First-principles data

Task: estimate the DFT-PBE result for Na$_{2}$TaNbO$_{6}$ (#148) (-2% uniaxial strain along [0001]).
Answer: unit-cell parameter a 5.578 Å, unit cell dimension c 13.45 Å, theoretical density 5.718 g/cm^3, ⟨d$_{NN}$⟩ 2.082 Å, min. Ta–1NN distance 1.992 Å and longest center-to-vertex distance in the Ta coordination polyhedron 1.992 Å

Task: estimate the PET-OMat-S (machine-learned potential) result for SnGeSe2 (R-3m) (+1.5% biaxial strain in the (11-20) plane).
Answer: V/N 25.7 Å^3/atom

Q: What does DFT-PBEsol give for α-quartz germanium oxide (+0.75% uniaxial strain along [1-100])?
A: The V/N is 13.7 Å^3/atom.
When unstrained GeO2 (P3121) is measured, the volume is 13.54 Å³/atom (298 K, diffraction).

Task: estimate the DFT-PBE result for a sheet of GeSb2Se4 (remark: doubtful).
Answer: work function φ 4.82 eV

Task: estimate the r2SCAN+rVV10 result for PbGeAs$_{2}$ (#160).
Answer: V/N 30.3 Å^3/atom

Task: estimate the PET-OMat-S (machine-learned potential) result for MgTiOs$_{2}$C$_{4}$ (#99).
Answer: V/N 12.0 Å^3/atom

Q: What does MS2 give for W$_{3}$MoO$_{12}$ (#123)?
A: The theoretical direct band gap is 0.385 eV.

Q: What does SevenNet-l3i5 (machine-learned potential) give for SrAg2ZrTe4 (Cmm2) (remark: without LO-TO splitting)?
A: The maximum zone-center phonon frequency (no LO-TO splitting) is 220 cm⁻¹.